DFT results

compound, space group, case, theory, remark, calculated minimum vertical band gap [eV], lab value
trigonal platinum disulphide, P3̄m1, -, r²SCAN+rVV10, doubtful: the gap is so narrow that the bands may be crossed or inverted, 0.821, -
MgZnO2, -, "(010) film, about 11 Å thick ({10-10} on the underlying hexagonal axes)", HSE06@PBE, -, 3.494, -
rhombohedral calcium carbodiimide, R3̄m, -, r²SCAN, -, 4.837, -
MgPb4SnS6, P2/m, "(110) surface, 7.2 Å film", GGA-PBEsol, -, 1.471, -
Mg4SSe3, P-6m2, "(11-20) surface, 8.9 Å film", HSE06@PBE, -, 3.157, -
hexagonal boron nitride, P6̄m2, "two-dimensional (2D) nanosheet, 3 monolayers", HSEsol, -, 5.914, "BN (hexagonal layered, P63/mmc): smallest direct gap = 6.36 eV (film, 300 K, photocurrent excitation spectroscopy)"
rhombohedral BiSbSe₂Te, R3m, "two-dimensional (2D) nanosheet, 1-layer slab", WC, -, 1.199, "bulk BiSbSe2Te (alloy, R-3m): band gap = 0.16 eV (300 K, onset of infrared transmittance)"
Zn2STe, R3m, "(11-20) surface, 8.1 Å film", GGA-PBE, -, 1.913, -
zinc blende SiGe, -, -, revTPSS, -, 1.806, -
rhombohedral Cs₂TiCl₃Br₃(112̄0) slab, R3m, 14.8 Å slab, r²SCAN+rVV10, -, 1.949, -
tetragonal dibarium stannate(001) slab, I4/mmm, 6.7 Å slab, GGA-PBEsol, -, 2.321, -
tetragonal BaCdSbF, P4/nmm, -, PBE+D3(BJ), -, 0.320, -
orthorhombic indium monobromide(010) slab, Cmcm, 12.1 Å slab, HSE, -, 1.942, "bulk InBr (Cmcm): smallest direct gap = 2.33 eV (2 K, polarised reflection)"
trigonal Ga₂AlP₂As, P3m1, -, GGA-PBE, -, 1.181, -
anatase-type zirconium oxide(110) slab, I4₁/amd, 4.2 Å slab, GGA-PBE, -, 2.758, "bulk ZrO2 (monoclinic, P21/c): smallest direct gap = 5.3 eV (electron energy loss spectroscopy)"
α-cristobalite silicon(IV) oxide, P4₁2₁2, -, GGA-PBEsol, -, 5.515, "SiO2 (P42/mnm): optical gap = 8.75 eV (single crystal, 290 K, optical absorption threshold)"
orthorhombic CdHgTe₂(110) slab, Pmc2₁, 4.0 Å slab, GGA-PBEsol, -, 1.304, -
orthorhombic Mg₂SnS₃(010) slab, Immm, 8.2 Å slab, GGA-PBEsol, -, 1.203, -
hexagonal Na₃I₂Br, P6̄m2, -, DFT-LDA, -, 2.929, -
hexagonal LiZnSb, P63mc, "(10-10) surface, 15.5 Å film", HSE06@PBE, -, 1.181, -
YSc2In2N5, Immm, -, GGA-PBEsol, -, 1.138, -
tetragonal LaBiO₂I₂, P4mm, "two-dimensional (2D) nanosheet, 3 monolayers", r²SCAN+rVV10, -, 1.269, -
monoclinic Zn₂SSe, Cm, -, GGA-PBEsol, -, 1.561, -
orthorhombic Ga₂AlN₃(010) slab, Imm2, 9.5 Å slab, HSE06@PBE, -, 3.306, "Ga2AlN3 (alloy, P63mc): band gap = 4.09 eV (film, photoluminescence peak)"